DFT results

Calculations on ZrCuAl (Imma) with DFT-r2SCAN yield a mass per unit volume of 6.19 g cm⁻³, a cohesive energy of 4.85 eV per atom and a total DOS at the Fermi energy of 0.51 per eV per atom.

With DFT-r2SCAN, we obtain for Ce2RuN3 (Immm) an electrical resistivity due to phonon scattering at 300 K in the direction of highest conductivity, calculated with r²SCAN of 8.40 μΩ-cm.

With DFT-r2SCAN, we obtain for Sr2SnB6S12 (R-3) a mass per unit volume of 2.70 g cm⁻³, an E_hull (compound itself excluded from the hull) of 16 meV per atom and a cohesive energy of 4.67 eV per atom.

Calculations on PbGeS3 (P21/c) with DFT-r2SCAN yield a net magnetic moment μ of 0.00 μ_B/atom.

With DFT-r2SCAN, we obtain for K2NiF4-type Ca2GeO4 (I4/mmm) a high-frequency relative permittivity of 3.68, a frequency of the lowest-lying optic mode at the zone centre of 155 cm⁻¹, a frequency of the highest optical mode at the Γ point (LO–TO splitting included) of 808 cm⁻¹ and a mean polar phonon frequency of 187 cm⁻¹.

With DFT-HSE06, we obtain for Ba3PI3 (Pm-3m) a computed electronic band gap of 1.38 eV.

With linear response in PBEsol, we obtain for L12 PdAu3 an electron-phonon coupling strength of 0.11.

Calculations on InGaS2 (P-1) with r2SCAN+rVV10 yield an electron density-of-states effective mass of 0.35 mₑ, an effective electron mass mn* in the direction of lowest mass of 0.22 mₑ, an effective electron mass mn* in the direction of largest mass of 0.58 mₑ, a splitting between the lowest and next conduction bands at the conduction band minimum of 0.30 eV, a density of states effective mass of holes mdh of 1.08 mₑ and a smallest principal effective mass of holes of 0.22 mₑ.

With DFT-PBEsol, we obtain for Zr4RuCu (I422) a mass per unit volume of 7.83 g cm⁻³ and a total DOS at the Fermi energy of 1.13 per eV per atom.

In experiments on P4O7 (P21/c), the volume is 15.12 Å³/atom (diffraction). Calculations on tetraphosphorus heptaoxide (P4O7) (P1) with DFT-HSE06 yield an average volume per atom of 16.8 Å^3/atom.

Calculations on elpasolite Cs2KBiF6 with DFT-HSE06 (remark: without LO-TO splitting) yield a maximum zone-center phonon frequency (no LO-TO splitting) of 459 cm⁻¹.

Calculations on TaSi (P213) with DFT-r2SCAN yield a mass per unit volume of 11.00 g cm⁻³, an E_hull (compound itself excluded from the hull) of 118 meV per atom, a cohesive energy of 6.77 eV per atom and a total DOS at the Fermi energy of 0.30 per eV per atom.